Simulation summary

[DFT-PBE] (010)-oriented BaNCSCl surface in P2_1/m, d_slab = 6.9 Å: ionization energy = 5.3 eV
[HSEsol] matlockite-type BiOI, sheet, 1-layer: ionization energy = 7.0 eV
[hybrid DFT (HSE06)] α-SnSe in Pnma, sheet, 2L: ionization energy = 4.7 eV [measured: SnSe (orthorhombic (GeS-type, Pnma)): ionisation energy 4.92 eV ((100) face, XPS secondary cut-off)]
[DFT-PBEsol] BaGe3 in P63/mmc, (10-11) surface, 3.8 Å film: ionization energy = 3.7 eV
[PBE+U] MnCoF4, (100) film, about 10 Å thick ({110} on the underlying tetragonal axes), with Cl for the outermost F: ionization energy = 5.9 eV
[DFT-PBEsol] (111)-oriented vacancy-ordered double perovskite Cs2SnCl6 surface, d_slab = 11.9 Å: ionization energy = 6.8 eV
[rev-vdW-DF2] MoTeSe in C2/m, sheet, 1-layer: ionization energy = 5.2 eV
[DFT (LDA)] Al2SeS in P63mc, sheet, 1 layer: ionization energy = 6.1 eV
[DFT-PBE] (110)-oriented chalcopyrite CuGaSe2 surface, d_slab = 17.7 Å: ionization energy = 5.0 eV
[r2SCAN+D3(BJ)] WSSe in Cm, sheet, 1-layer: ionization energy = 5.5 eV
[HSE06@PBE] (100)-oriented HfO2 surface in Pca2_1, d_slab = 10.4 Å: ionization energy = 8.4 eV
[optB86b-vdW] (11-20)-oriented ordered CdS0.5Se0.5 surface in R-3m, d_slab = 4.0 Å: ionization energy = 5.5 eV
[DFT (LDA)] (100)-oriented ordered Zr0.5Ti0.5O2 surface in C2/m, d_slab = 6.1 Å: ionization energy = 7.9 eV
[optB88-vdW] beta-Si3N4 in P63/m, (0001) surface, 4.4 Å film: ionization energy = 6.1 eV
[HSE06@PBE] Ga6P3Sb2As in C2, (100) surface, 12.3 Å film: ionization energy = 5.2 eV
[DFT-PBEsol] (010)-oriented SnGe5 surface in Imm2, 6.2 Å film with H-terminated surfaces: ionization energy = 4.3 eV
[rev-vdW-DF2] (010)-oriented GeSi2N4 surface in P2_1/m, d_slab = 7.4 Å: ionization energy = 6.0 eV
[DFT (r2SCAN)] (110)-oriented rock-salt MgTe surface, d_slab = 4.2 Å: ionization energy = 5.2 eV
[hybrid DFT (HSE06)] (11-20)-oriented ordered SnS0.5Te0.5 surface in R-3m, d_slab = 4.3 Å: ionization energy = 5.1 eV
[DFT (LDA)] (11-20)-oriented GeC5 surface in P3m1, d_slab = 5.5 Å: ionization energy = 5.0 eV
[PBE0@PBE] ordered HfS1.5Se0.5 in Cm, sheet, 1-layer: ionization energy = 6.9 eV
[DFT (r2SCAN)] (100)-oriented ordered Si1.5Ge0.5C surface in Imm2, d_slab = 8.0 Å: ionization energy = 5.4 eV
[MS2] (11-20)-oriented ordered Ga0.5In0.5As0.5Sb0.5 surface in P3m1, d_slab = 8.7 Å: ionization energy = 5.0 eV
[r2SCAN+rVV10] Hf2ZrS2Se4 in Cm, sheet, 2L (remark: doubtful): ionization energy = 5.9 eV
[PBE+D3(BJ)] (11-20)-oriented CuAgBr2 surface in R3m, d_slab = 6.1 Å: ionization energy = 5.5 eV
[hybrid DFT (HSE06)] (100)-oriented ordered Zr0.5Hf0.5O2 surface in I-4m2, d_slab = 6.0 Å: ionization energy = 7.5 eV
[DFT (r2SCAN)] (100)-oriented Li3SbO4 surface in I4/mmm, d_slab = 6.2 Å: ionization energy = 5.9 eV
[PBE+D4] (100)-oriented ordered Cs0.5Rb0.5GaS2 surface in C2, d_slab = 14.1 Å: ionization energy = 4.8 eV
[DFT (r2SCAN)] (11-20)-oriented ordered Sr0.2Ca0.8S surface in R-3m, d_slab = 4.0 Å: ionization energy = 5.1 eV
[DFT-PBEsol] Na2Se3 in Cmc21, (110) surface, 11.6 Å film: ionization energy = 4.7 eV
[DFT-PBE] (110)-oriented alpha-CuInSe2 surface, d_slab = 6.2 Å: ionization energy = 5.2 eV [measured: CuInSe2 (I-42d): ionisation energy 5.65 eV (single crystal, (011) face, photoelectron spectroscopy)]
[DFT (r2SCAN)] CuPt-ordered InGaAs2 in R3m, (11-20) surface, 8.4 Å film: ionization energy = 5.2 eV